DFT results

| Formula | Symmetry | System | Functional | Remark | Result | lab value |
|---|---|---|---|---|---|---|
| TiWN | P3m1 | - | PET-OMat-S (machine-learned potential) | - | compression modulus 237 GPa | - |
| 8H-SiC | P63mc | started as P63mc (form 2) | PBEsol | - | ΔHf -0.27 eV/atom | SiC (phase not stated): formation enthalpy -15 kcal/mol (298 K) |
| RuCuAl2 | P4/mmm | - | PW91 | - | ΔHf -0.51 eV/atom | - |
| CsCl-type nickel monoaluminide | - | external pressure of 2.5 GPa | PBEsol | without LO-TO splitting | maximum zone-center phonon frequency (no LO-TO splitting) 312 cm-1 | - |
| CsO (cesium peroxide) | Immm | biaxially strained by +1.2% in the (001) plane | r2SCAN | - | longest O bond length in the first coordination shell 1.512 angstrom; lattice strain Δd/d0 of the (001) planes -0.585 % | - |
| MgGeN2 (magnesium germanium nitride) | R-3m | - | HSE06@PBE | - | calculated Eg (direct) 4.109 eV | MgGeN2 (Pna21): band gap 4.28 eV (film, optical transmittance) |
| MgZnSe2 | R-3m | under +2.25% shear between [11-20] and [0001] | r2SCAN | - | mean nearest-neighbor separation 2.645 angstrom; minimum first-shell coordination distance d_min of Se 2.619 angstrom; longest Se bond length in the first coordination shell 2.729 angstrom | - |
| YNi2B2C | I4/mmm | -3% biaxial strain in the (001) plane, other dimensions held | PBEsol | - | basal-plane ρe-ph at 300 K 27.20 μΩ·cm; phonon-limited resistivity along the c axis at 300 K 29.81 μΩ·cm; electron-phonon mass enhancement parameter λ 0.656; mean free path le of conduction electrons at 300 K 4.445 nm | unstrained YNi2B2C (I4/mmm): resistivity 36 μΩ cm (single crystal, 300 K) |
| TaVN | P3m1 | lattice fixed to that of TaVC | PBEsol | - | ρλ perpendicular to the c-axis 10.26 10⁻¹⁶ Ω m²; product of resistivity and electron mean free path along the c direction 9.742 10⁻¹⁶ Ω m² | - |
| Rb2NiF6 (rubidium hexafluoronickelate(IV)) | Fm-3m | - | PBEsol | - | frequency of the lowest Γ-point optical mode (negative values denote imaginary frequencies) 79.37 cm-1 | - |
| hexagonal niobium diboride | - | - | r2SCAN | - | density of electronic states g(E) within roughly 0.4 eV on either side of the Fermi level 0.316 states/eV per atom | - |
| c-boron nitride | - | - | PBE | - | average volume per atom 6.0 Å³/atom | volume 5.91 Å³/atom (diffraction) |